Calculated properties

InGa2Te3, neutral Ga antisite on the Te site (GaTe) (site 6 of 6) in a sheet, calculated in a cell of 36 atoms; DFT-LDA (remark: doubtful); cell spin magnetic moment: 0.288 μB; maximum spin magnetic moment on a single atom: 0.022 μB
GdPt2Si2(100) in P4/nmm, film thickness 4.2 Å; BEEF-vdW; electronic DOS in a window of about ±0.2 eV centered on the Fermi energy: 0.755 states/eV per atom; near-EF spin polarization: -19.79 %; maximum spin magnetic moment on a single atom: 6.724 μB
AuAg4 in I4/mmm, (110) surface, 6.1 Å film; DFT-LDA (remark: doubtful); electronic DOS in a window of about ±0.2 eV centered on the Fermi energy: 0.335 states/eV per atom
TaMo2MnRu2 in I4/mmm; r2SCAN+rVV10; electronic DOS in a window of about ±0.4 eV centered on the Fermi energy: 0.929 states/eV per atom
Lu5Sn3O in Fmmm, P-for-O substitution (PO), 1 of 4 replaced; DFT (PBEsol); electronic DOS in a window of about ±0.4 eV centered on the Fermi energy: 0.622 states/eV per atom
Cs3MnH5 in I4/mcm, neutral interstitial Li atom (Li_i), calculated in a cell of 36 atoms; r2SCAN meta-GGA; maximum host-atom displacement: 1.246 angstrom
GaAlBAs3(100) in Imm2, film thickness 3.8 Å; r2SCAN meta-GGA; average nearest-neighbor distance ⟨dNN⟩: 2.204 angstrom; geometric slab thickness excluding atomic radii: 4.991 angstrom; shortest nearest-neighbor distance: 1.987 angstrom
ScInAl6N8 in P3m1, neutral N vacancy (site 1 of 8), 64-atom cell; HLE16; maximum spin magnetic moment on a single atom: 0.106 μB
Sr2PtH4 in I4/mmm, neutral vacant H site (VH) (12-fold site), 35-atom supercell, referenced to the pure elements; r2SCAN meta-GGA; energy of formation: 0.43 eV
Sr4Mg3, slab model of the (110) surface, about 9 Å thick, with zinc in place of the outermost magnesium; DFT-LDA; workfunction: 1.38 eV
hexagonal ZnIn2S4 in P6_3mc; HSE06 hybrid DFT; calculated band gap: 1.04 eV [observed: band gap = 2.46 eV (powder, diffuse reflectance)]
wurtz-kesterite Cu2ZnSiS4, Pb-for-Cu substitution (PbCu) (site 2 of 2), 1 of 8 replaced; r2SCAN+SOC (remark: doubtful: it includes the strain energy of another functional's geometry); energy of substitution: 2.73 eV
marcasite-type NiSe2(100) in Pnnm, film thickness 9.7 Å; DFT-LDA; electronic DOS in a window of about ±0.2 eV centered on the Fermi energy: 0.804 states/eV per atom
TiRh2Al in I4/mmm, neutral Ti-on-Al antisite, 32-atom cell; r2SCAN+SOC; electronic DOS in a window of about ±0.4 eV centered on the Fermi energy: 0.532 states/eV per atom
Al2NP in Pmn2_1, neutral P antisite on the Al site (PAl) (4-fold site), calculated in a cell of 32 atoms; r2SCAN meta-GGA; maximum host-atom displacement: 0.476 angstrom
Ba2Cd in I4/mmm, In substituting for Cd, 1 in 9; r2SCAN meta-GGA; energy of substitution: -0.49 eV
Sc3SnN2 in P63/mmc, neutral Sc-on-Sn antisite, 36-atom cell, from the pure elements; r2SCAN-L (remark: doubtful: it includes the strain energy of another functional's geometry); energy of formation: 1.70 eV
marrite (AgPbAsS3), (001) surface, film thickness 10.9 Å; r2SCAN meta-GGA; electron affinity: 3.71 eV
AuCu5, (10-10) film, about 12 Å thick ({11-20} on the underlying hexagonal axes); DFT (PBEsol); lattice constant a: 4.234 angstrom; cell length b: 4.498 angstrom; average nearest-neighbor distance ⟨dNN⟩: 2.498 angstrom; vertical distance between the top and bottom atoms: 10.18 angstrom
FeIrRhPd in P4mm, neutral vacant Fe site (VFe), calculated in a cell of 32 atoms; mBEEF; electronic DOS in a window of about ±0.4 eV centered on the Fermi energy: 0.989 states/eV per atom; near-EF spin polarization: 1.20 %; cell spin magnetic moment: 3.635 μB; maximum spin magnetic moment on a single atom: 3.241 μB
chalcopyrite AgGaSe2 in I-42d, Ge substituting for Se, 25% Ge; HSE06 hybrid DFT; calculated max. energy gap near EF: 0.795 eV; calculated HOMO-LUMO energy gap ΔEHL: 0.795 eV [observed: undoped AgGaSe2 (I-42d): band gap = 1.83 eV (direct)]
Pd9Cu2Bi in P4/mmm, neutral Pd vacancy (site 2 of 4), 24-atom cell, from the pure elements; r2SCAN+D3(BJ); energy of formation: 1.36 eV
SrCa2O3 in P-3m1; DFT-LDA; hole eff. mass (directional harmonic avg.): 0.821 m_e; Voigt–Reuss–Hill shear modulus: 78.23 GPa; Young's modulus (Voigt–Reuss–Hill average): 192.3 GPa; second-order elastic constant C11: 216.0 GPa; second-order elastic constant C12: 66.11 GPa
Pt9Ge5As in Cmcm, far pair; HSE06 hybrid DFT (remark: doubtful: it includes the strain energy of another functional's geometry); defect pairing energy (negative when pairing is favourable): 0.011 eV